Computed values

r2SCAN gives cubic Nb4O12Sr3 (space group Im-3m) a formation energy of -3.12 eV/atom.

r2SCAN gives trigonal Ge2La3O14SbZn3 (space group P3) a formation energy of -2.44 eV/atom.

HSE06 gives orthorhombic BeO3Zn2 (space group Imm2) a formation energy of -1.91 eV/atom.

HSE06 predicts that orthorhombic InLuO3 (space group Ibca) has a formation energy of -2.63 eV/atom.

r2SCAN predicts that tetragonal CsIr2P2 (space group I4/mmm) has a formation energy of -0.76 eV/atom.

r2SCAN predicts that WC-type NV has a formation energy of -1.35 eV/atom. Measurements on NV (cubic, Fm-3m) find a formation enthalpy of -1.125 eV/atom (298 K).

r2SCAN+rVV10 predicts that tetragonal CCoTm (space group P4_2/mmc) has a formation energy of -0.44 eV/atom.

r2SCAN+rVV10 gives rhombohedral Bi8Se9 (space group R-3m) a formation energy of -0.38 eV/atom. In experiments on Bi8Se9 (R-3m), the formation enthalpy is -500 kJ/mol, or -0.305 eV/atom (powder, 298 K, EMF of concentration cells).